Simulation summary

[DFT (LDA)] rutile (titanium dioxide), biaxially strained by -1.5% in the (110) plane: a-axis lattice constant = 4.534 Å, c-axis length = 2.879 Å, mass density = 4.483 g/cc, mean NN distance = 1.915 Å, minimum first-shell coordination distance d_min of O = 1.906 Å, longest O–X distance (X = first-shell neighbor) = 1.961 Å [expt.: unstrained TiO2 (rutile, P42/mnm): a = 4.587, c = 2.954 Å (low temperature), density = 4.25 g/cm³]
[PET-OMat-S (machine-learned potential)] monoclinic PtIr3Ge4 (space group Pm, monoclinic) (remark: without LO-TO splitting): highest phonon wavenumber at q = 0 (without LO–TO splitting) = 256 1/cm
[revTPSS] antiperovskite tetrairon nitride: net spin moment = 2.00 μB/atom [expt.: saturation moment per atom = 1.8 μB (γ', 0 K)]
[PW91] rhombohedral CdTiAs2 (space group R3m, rhombohedral) (remark: doubtful: it includes the strain energy of another functional's geometry): E_f = -0.19 eV per atom
[DFT-PBEsol] CrNbN2 (space group P-6m2) (remark: not the ground state): mass density = 7.710 g/cc, mean NN distance = 2.084 Å, a-axis lattice constant = 2.878 Å, c-axis length = 5.193 Å, average distance from the Cr site to its 6 nearest neighbors = 2.059 Å
[PET-OMat-S (machine-learned potential)] rhombohedral TiVC2 (space group R-3m, rhombohedral): E_f = -0.69 eV per atom
[DFT-PBEsol] cubic boron antimonide: volume per atom = 17.8 Å^3/atom
[DFT-PBE] Heusler MnCo2Ga: net spin moment = 1.03 μB/atom [expt.: saturation moment per atom = 1.01 μB (cubic Heusler)]
[DFT-PBEsol] orthorhombic Al3PAsSb (space group Imm2, orthorhombic): min. optical phonon freq. at Γ (imag. as negative) = 69.12 1/cm
[DFT-r2SCAN] Sr2HfTiO6 (space group Amm2), -1.5% biaxial strain in the (001) plane: strain energy = 6.364 meV atom⁻¹, avg. in-plane stress (+ = tension) = -5.278 GPa
[EAM (force field)] rhombohedral CoAlNi2 (space group R3m, rhombohedral) (remark: doubtful: it relaxed to a cell whose proportions differ from the given one's by over 8%): Hill-averaged shear modulus GH = 45.41 GPa, Hill-averaged Young's modulus = 120.7 GPa, C11 = 198.2 GPa, C12 = 88.52 GPa, C13 = 68.99 GPa, C33 = 205.9 GPa
[rigid-ion Morse (force field)] scheelite-type zirconium germanate: volume per atom = 10.5 Å^3/atom [expt.: volume = 10.41 Å³/atom (diffraction)]
[DFT-PBEsol] cubic W7Co (space group Im-3m, cubic): DOS near EF (about ±0.2 eV) = 0.706 states/eV per atom, degree of spin polarisation around EF = -15.00 %, maximum atom-resolved spin moment = 1.217 Bohr magnetons
[rev-vdW-DF2] SrZn2N2 (space group P2/m): DOS near EF (about ±0.2 eV) = 0.211 states/eV per atom
[DFT-PBEsol] tetragonal CsKWF6 (space group P4/nmm, tetragonal) (remark: doubtful: it includes the strain energy of another functional's geometry): energy relative to the ordered F-43m structure = -6.486 meV atom⁻¹
[DFT-r2SCAN] cubic Li2CdSn (space group Fm-3m, cubic): min. optical phonon freq. at Γ (imag. as negative) = 75.21 1/cm
[WC] trigonal Cu2InAlO4 (space group P-3m1, trigonal): bulk modulus = 151 GPa
[DFT-PBEsol] tetragonal ScPb2SbO6 (space group P4/mmm, tetragonal) (remark: without LO-TO splitting): highest phonon wavenumber at q = 0 (without LO–TO splitting) = 788 1/cm
[DFT-PBEsol] trigonal Mg2CdZnS4 (space group P3m1, trigonal): volume per atom = 22.2 Å^3/atom
[rSCAN] monoclinic HfZr4Ti3Si8 (space group Pm, monoclinic): DOS near EF (about ±0.4 eV) = 0.325 states/eV per atom
[PW91] NiAs-type PtSn (space group P63/mmc, hexagonal), +2% uniaxial deformation along [1-100]: DOS near EF (about ±0.2 eV) = 0.370 states/eV per atom, ⟨vF⟩ = 9.722 10⁵ m/s
[DFT-PBE] NiAs-type molybdenum mononitride, biaxially strained by +4.5% in the (0001) plane, cell otherwise fixed: DOS near EF (about ±0.2 eV) = 0.543 states/eV per atom, ⟨vF⟩ = 6.087 10⁵ m/s, strain energy = 86.46 meV atom⁻¹, avg. in-plane stress (+ = tension) = 27.46 GPa
[PET-OMAD-S+D3(BJ) (machine-learned potential)] monoclinic MoCrO6 (space group Pm, monoclinic): volume per atom = 14.2 Å^3/atom
[DFT-r2SCAN] orthorhombic GeSi2O6 (space group C222, orthorhombic), +1% strain along [100], no Poisson relaxation (remark: doubtful): directionally averaged hole effective mass (harmonic mean) = 2.795 m0